According to r2SCAN, Ga replacing Ag in delafossite InAgO2 (R-3m) (1 out of 7) has a theoretical widest gap near the Fermi level of 0.487 eV and a theoretical gap between filled and empty levels of 0.487 eV. Experimentally, undoped InAgO2 (3-layer polytype, R-3m) has a band gap of 2.05 eV (powder, diffuse reflectance).

According to PBEsol, PtV4MnC2 (Immm) has a formation energy of -0.50 eV per atom.

At the r2SCAN level, S replacing O in double perovskite NbCoSr2O6 (Fm-3m) (1 out of 24) shows a mean distance from the doped site to its 2 nearest neighbours of 2.188 Å and a change in volume per atom of 3.276 %.

According to LDA, Nb5TaC6 (R32) has a density of states within about 0.4 eV of the Fermi level of 0.431 states/eV per atom.

At the LDA level, a neutral B vacancy (site 1 of 2) in johachidolite (AlCaB3O7) (calculated in a cell of 48 atoms) shows a theoretical widest gap near the Fermi level of 4.442 eV and a theoretical gap between filled and empty levels of 0.232 eV.

According to rev-vdW-DF2, Rb replacing Ba (9-fold site) in Sc4Ba3O9 (R-3m) (16.7% Rb doping) (remark: doubtful: the moment doesn't fit the electron count, so bands are partly filled on this k-mesh) has a net spin moment of the cell of 0.754 μB and a largest spin moment on one atom of 0.117 μB.

At the PBEsol level, a neutral Ag vacancy in AgGeAsO5 (C2/c) (calculated in a cell of 32 atoms) shows a net spin moment of the cell of 1 μB and a largest spin moment on one atom of 0.186 μB.

At the HSE06 level, Ba3SiO5 (P-43m) shows a lattice constant a of 5.482 Å, a density of 5.243 g/cm³, a mean distance to the nearest neighbour of 2.120 Å and a mean distance from O to its nearest neighbour of 1.863 Å.

At the PBEsol level, the (100) facet of tetragonal TaAgO3 (film thickness 5.5 Å) shows a theoretical smallest direct gap of 2.446 eV.

At the SevenNet-l3i5 (machine-learned potential) level, W replacing Zr in Zr2MgAs2 (P4/mbm) (1 out of 12) shows a substitution energy of 2.59 eV.

According to r2SCAN, the (11-20) facet of ZnCo2Y (R3m) (film thickness 6.0 Å) (remark: doubtful: it includes the strain energy of another functional's geometry) has a surface energy of 1.74 J/m².

At the HSE06 level, Al9Cu2Ag2Ni2 (P3m1) shows a density of states within about 0.4 eV of the Fermi level of 0.190 states/eV per atom.

At the PBEsol level, the (101) facet of MnRaSbF (P4/nmm) (film thickness 8.2 Å) (remark: not the ground state) shows a magnetic moment of 0.91 μB per atom.

At the r2SCAN level, a neutral vanadium vacancy in perovskite VKF3 (calculated in a cell of 40 atoms) (remark: not the ground state; doubtful: the run may have ended in a false, metastable or unconverged electronic or spin state) shows a theoretical gap between filled and empty levels of 0.000 eV.

At the PBEsol level, Sn replacing Al (site 3 of 6) in Al6Cu3Ru (P3m1) (1 out of 24) shows a substitution energy of 0.66 eV.

According to optB86b-vdW, the (10-11) facet of SnMn (P6/mmm) (film thickness 4.2 Å) has a largest spin moment on one atom of 3.578 μB.

According to CAM-B3LYP, Si substituting for Ge in Li2SnGeS4 (Cm) (1 in 4) has a theoretical widest gap near the Fermi level of 5.378 eV and a theoretical gap between filled and empty levels of 5.378 eV.

At the EAM (force field) level, the (110) facet of AgPd2W (P4/mmm) (film thickness 5.9 Å) shows a surface energy of 1.59 J/m².

According to SOGGA, the (100) facet of Zn2CuMgSe4 (I-42m) (film thickness 14.0 Å) (remark: doubtful: it includes the strain energy of another functional's geometry) has a surface energy of 0.49 J/m².

According to LDA, K substituting for Sr in SrMg6Ag2 (P4/mmm) (1 in 4) has a density of states within about 0.4 eV of the Fermi level of 0.403 states/eV per atom.

According to r2SCAN, the (010) facet of In4AuPdSr2 (Amm2) (film thickness 9.1 Å) has a theoretical band gap of 0.00 eV.

At the r2SCAN+D3(BJ) level, Mo3V2NbSi2 (C2) shows a density of states within about 0.4 eV of the Fermi level of 0.451 states/eV per atom and an energy of mixing from V3Mo3Si2 and Nb3Mo3Si2 in the R32 structure of 27.33 meV/atom.

At the r2SCAN+rVV10 level, Zr substituting for Sc in Sc3PtGa2Al3 (P-62m) (1 in 9) shows a density of states within about 0.4 eV of the Fermi level of 0.281 states/eV per atom.

At the r2SCAN level, the (110) surface of Rh8Co (I4/mmm) (11.3 Å film) (remark: not the ground state) shows a magnetic moment of 0.62 μB per atom.